Calculated properties

PBEsol gives NiPtCu8 [P2/m] (remark: without LO-TO splitting) a highest phonon wavenumber at q = 0 (without LO–TO splitting) of 278 1/cm. SevenNet-l3i5 (machine-learned potential) predicts that cubic Cs2AgSbBr6 has a volume per atom of 37 A^3/atom. LDA predicts that Ge1 Pt2 [I4/mmm, No. 139] has a density of states within about 0.2 eV of the Fermi energy of 0.271 states/eV per atom and a mean carrier speed at the Fermi energy of 10.21 10⁵ m/s. vdW-DF gives Ag1 Au1 Te2 [C2/m, No. 12] (remark: without LO-TO splitting) a highest phonon wavenumber at q = 0 (without LO–TO splitting) of 171 1/cm. HSE06 predicts that Cs2 Mg1 Pb1 Te4 [I-42m, No. 121] has a ΔH_f of -0.8 eV atom⁻¹. HSE06 predicts that Ca5 O6 V1 [C2/m, No. 12] (+1% uniaxial strain along [010]) (remark: not the ground state; without LO-TO splitting) has a highest phonon wavenumber at q = 0 (without LO–TO splitting) of 493 1/cm. Measurements on unstrained CaO (Fm-3m) find a static permittivity of 11.8 (ceramic, at 1 MHz). r2SCAN predicts that rock-salt CaO [Fm-3m, No. 225] (+1.6% biaxial strain in the (111) plane) has a static ε_r of 15. r2SCAN predicts that Ti6PdAu [Pm-3] (remark: without LO-TO splitting) has a highest phonon wavenumber at q = 0 (without LO–TO splitting) of 296 1/cm. vdW-DF3-opt1 predicts that Rb4SeTe [R-3m] (-1.2% biaxial strain in the (11-20) plane) has a theoretical electronic band gap of 1.7 eV. PBEsol predicts that Mg2Co3Ga [R-3m] has a K_0 of 124 GPa. PBEsol gives Ag1 Cu2 Ni1 [P4mm, No. 99] a ΔH_f of 0.1 eV atom⁻¹. r2SCAN gives SrPdO3 [P6322] (remark: doubtful) an electron effective mass m* of 2.15 m₀. vdW-DF-cx gives Cs1 F6 Os1 [R-3, No. 148] (remark: without LO-TO splitting) a highest phonon wavenumber at q = 0 (without LO–TO splitting) of 652 1/cm. r2SCAN+D3(BJ) predicts that Br6 V1 Zr1 [P-31m, No. 162] (at 4.5 GPa) has a unit-cell edge length a of 6.180 angstrom, a lattice constant c of 6.128 angstrom, a crystal density of 5.093 g/cm³, a mean NN distance of 2.571 angstrom, a minimum distance from Zr to its nearest neighbors of 2.607 angstrom and a longest Zr–neighbour distance in the first coordination sphere of 2.607 angstrom. MACE-MPA-0 (machine-learned potential) predicts that Ag1 Cu5 [P4/mmm, No. 123] has a volume per atom of 13 A^3/atom. r2SCAN predicts that RuCo2Ag [P3m1] (at 3 GPa) has a density of states within about 0.2 eV of the Fermi energy of 0.755 states/eV per atom, a mean carrier speed at the Fermi energy of 3.617 10⁵ m/s, a spin polarization near E_F of -25.78 % and a max. atomic spin moment m_s of 1.980 μ_B. HSE06 gives Al3 Mg1 [I4/mmm, No. 139] (on the lattice of VAl3) a density of states within about 0.2 eV of the Fermi energy of 0.307 states/eV per atom and a mean carrier speed at the Fermi energy of 13.69 10⁵ m/s. PBEsol predicts that Cl2 H1 K1 [I4/mcm, No. 140] (on the lattice of KHBr2) has a static ε_r of 19. PBEsol gives Ge1 N2 Zn1 [P63/mmc, No. 194] a crystal density of 5.299 g/cm³, a mean NN distance of 1.827 angstrom, a unit-cell edge length a of 3.323 angstrom, a lattice constant c of 10.88 angstrom and an average of the 6 shortest interatomic distances from the Zn site of 2.167 angstrom. PBEsol predicts that As1 F3 O4 Sn3 [R3, No. 146] (on the lattice of Sn3PO4F3) has a static ε_r of 19. Experimentally, Cd0.75Hg0.25Te (alloy, F-43m) has an optical gap of 1.15 eV (film, electrodeposited as x = 0.72, annealed at 300 C with Hg loss, optical absorption). B3LYP gives ordered Cd0.75Hg0.25Te [P-43m, No. 215] a theoretical smallest direct gap of 1.375 eV. When unstrained ZnTa2O6 (Pbcn) is measured, the band gap is 4.36 eV. r2SCAN gives trirutile ZnTa2O6 (+3% uniaxial strain along [001], other dimensions held) a theoretical smallest direct gap of 3.279 eV. rSCAN predicts that NiCuAl2 [P3m1] has a theoretical electronic band gap of 0.0 eV. r2SCAN predicts that Cu2 Ga1 Rh1 [P4/mmm, No. 123] (+1% uniaxial strain along [110]) has a lowest q = 0 optical phonon frequency ν_opt (minus sign if imaginary) of 144.5 1/cm. Measurements on Cr3 N1 Pt1 (Pm-3m) find a = 3.879 Å (experimental column of Table 9.1). r2SCAN predicts that Cr3 N1 Pt1 [Pm-3m, No. 221] (remark: not the ground state; doubtful) has a unit-cell edge length a of 3.807 angstrom, a crystal density of 10.98 g/cm³ and a mean NN distance of 2.061 angstrom. SG4 predicts that Mg1 Si1 Zr2 [P4/mmm, No. 123] has a volume per atom of 19 A^3/atom. optB88-vdW predicts that Cd3 S1 Se2 Te1 Zn1 [Cm, No. 8] has a harmonic mean of the directional hole effective masses of 0.181 m₀. WC predicts that Ag1 Rh1 S2 [R-3m, No. 166] has a harmonic mean of the directional hole effective masses of 0.902 m₀. HSE06 gives elpasolite Cs2NaScBr6 a theoretical electronic band gap of 4.6 eV. PBEsol gives Al2 As1 In3 Sb4 [R3m, No. 160] (on the lattice of In3Ga2AsSb4) a theoretical electronic band gap of 0.0 eV. PET-OMat-S (machine-learned potential) predicts that Br1 Cl1 H2 Na4 O2 [Pm, No. 6] (-3% uniaxial strain along [010]) (remark: without LO-TO splitting) has a highest phonon wavenumber at q = 0 (without LO–TO splitting) of 3676 1/cm. PET-OMAD-S (machine-learned potential) gives Cu2 P2 Ti1 [P-3m1, No. 164] a K_0 of 144 GPa.